DFT results

Sb2Se2Te, neutral Se vacancy defect (VSe) (3-fold site) in a sheet, supercell of 35 atoms at an in-plane biaxial strain of +1.5% / HSE03 / calculated widest gap near the Fermi level: 0.663 eV / calculated gap between filled and empty levels: 0.227 eV
trigonal VMoS2Se2 (P3m1), neutral vanadium vacancy defect (Va_V), 24-atom supercell, elemental reference states / SevenNet-l3i5 (machine-learned potential) (remark: doubtful: it includes the strain energy of another functional's geometry) / formation energy: 4.05 eV
r-boron nitride / rev-vdW-DF2 / volume: 8.9 Å³ per atom; vs expt.: BN (F-43m): volume = 5.91 Å³/atom (diffraction)
baddeleyite-type TaNO, (001) face, 10.2 Å thick / rSCAN / ionization energy: 7.25 eV
In2Ga3AlAs3P3 (Cm) / HSE06 hybrid DFT (remark: doubtful: it includes the strain energy of another functional's geometry) / energy of mixing from In2Ga3AlP6 and In2Ga3AlAs6 in the Cm structure: 7.045 meV/atom
orthorhombic InAlO3 (Imma) / GGA-PBE / density: 6.116 g/cm³ / mean distance to the nearest neighbour: 1.959 Å / lattice constant a: 5.309 Å / lattice constant b: 7.600 Å / lattice constant c: 5.109 Å / mean distance from In to its 5 nearest neighbours: 2.202 Å
monoclinic In2GaAlP4 (Cm), (010) face, 6.0 Å thick / GGA-PBE (remark: doubtful: it includes the strain energy of another functional's geometry) / surface energy: 0.64 J/m²
CsCl-type YCu, (110) face, 7.3 Å thick / GGA-PBEsol / density of states within about 0.2 eV of the Fermi level: 0.889 states/eV per atom